First-principles data

- La3Ni8Sn (Cm), neutral Ni monovacancy (V_Ni) (site 1 of 4), 36-atom simulation cell: DFT-PBEsol density of states within about 0.4 eV of the Fermi energy 0.707 states/eV per atom
- ErPd2Si2 (I4/mmm): DFT-HSE06 magnetic moment per atom 0.60 μB per atom; vs expt.: saturation moment per atom = 1.52 μB (single crystal, in a saturating field, along c, 1.8 K, vibrating-sample magnetometry at 120 kOe along the easy c axis)
- Ga7AlP4As4 (R3m): DFT-PBEsol formation enthalpy -0.37 eV atom⁻¹
- Pb4SnSSe4 (I4/m): DFT-r2SCAN CBM effective mass 0.14 m_e